DFT results

* PdPt2Te3 (P63/mmc), (10-16) surface: r²SCAN+rVV10 workfunction 4.88 eV
* Cs5SnP3 (C2/m): DD-r²SCANH with spin-orbit coupling computed energy band gap 1.51 eV
* BeIr2Pt6Si3 (R3m), (10-17) surface: DFT (r2SCAN) specific surface energy 2.07 J/m^2
* Al4As4MnSe (R3m): hybrid DFT (HSE06) computed energy band gap 1.97 eV
* Li2Nb5Pd (Cmmm): DFT (r2SCAN) formation enthalpy -0.01 eV per atom
* AgIr3Rh2Sb4Se6Te2 (P-3): DFT-LDA net magnetization 0.00 Bohr magnetons per atom
* H2Ni3Se (P4/nmm): DFT (PBEsol) volumetric mass density 7.26 g cm⁻³, E_compound − E_competing phases 11 meV/atom, DOS at the Fermi level 0.64 per eV per atom
* CdMg2O8V2 (P21/c): DFT (r2SCAN) volume per atom 12.9 Å³ per atom
* O9Pb2Re2 (P-1), (010) surface: DFT (r2SCAN) specific surface energy 0.18 J/m^2
* AuRbZn (P-3m1): DFT-LDA net magnetization 0.00 Bohr magnetons per atom
* MgO3V (P-1): r²SCAN+U volume per atom 10.0 Å³ per atom [experiment: MgO3V (Cmmm): volume 13.88 Å³/atom (diffraction)]
* titanium nickel tin (F-43m), temperature: 300: Boltzmann equation in PET-MAD, on a structure that the potential relaxed and DFT didn't fractional contribution of the wave-like channel to κph at T = 300 K from the BTE using a machine-learning potential (MLP) 0.53 %, 4ph share of the total scattering rate of heat-carrying phonons at 300 K (phonon BTE with an ML potential) 6.4 %, phonon MFP at 50% of cumulative κL at 300 K from the Boltzmann transport equation with an MLIP 79.0 nm, lattice contribution to the a-axis thermal conductivity at 300 K (MLFF + BTE) 16.08 W/m·K, κL along b at 300 K (BTE, MLIP) 16.08 W/m·K, κph ∥ c (300 K, BTE, ML potential) 16.08 W/m·K [experiment: thermal conductivity 9 W/(m K) (half-Heusler, 298 K, total, approximate), thermal conductivity 6.9 W/(m K) (half-Heusler, 298 K, cast, lattice part, electronic part subtracted by Wiedemann-Franz)]
* H8I10In8NP (P1): r²SCAN+rVV10 volumetric mass density 4.73 g cm⁻³, E_compound − E_competing phases 46 meV/atom, E_coh per atom 2.64 eV per atom
* Zn2GeAs2I2 (P-4m2): r²SCAN+rVV10 volumetric mass density 5.17 g cm⁻³, E_compound − E_competing phases 24 meV/atom, E_coh per atom 2.74 eV per atom
* vanadium monoselenide (P63/mmc), (11-20) surface: DFT (r2SCAN) specific surface energy 1.11 J/m^2
* distrontium cerate (Pnma): DFT (r2SCAN) volumetric mass density 5.58 g cm⁻³, E_compound − E_competing phases 113 meV/atom, E_coh per atom 5.93 eV per atom
* CuMn (P4/nmm): DFT (r2SCAN) K0 114 GPa
* N3Sc3Ti (Cm), (201) surface: DFT (PBEsol) specific surface energy 1.89 J/m^2
* cubic aluminum nitride (F-43m): DFT (r2SCAN) low-frequency dielectric constant 8.0 [experiment: AlN (F-43m): static permittivity 8.07 (film, from the ellipsometric dielectric function)]
* thortveitite (scandium disilicate), (110) surface: r²SCAN+rVV10 ionization energy 7.51 eV
* wurtzite aluminium phosphide: G0W0 from r²SCAN computed Eg,dir − Eg (G0W0, no excitonic effects) 0.55 eV
* CRu3Th (Pm-3m), (211) surface: r²SCAN+rVV10 workfunction 3.78 eV
* C2LiNOZr3 (P4/mmm): DFT (r2SCAN) shear modulus G 145 GPa, Young's modulus of elasticity 353 GPa
* AsMgPSn (I212121): HSEsol volume per atom 25.7 Å³ per atom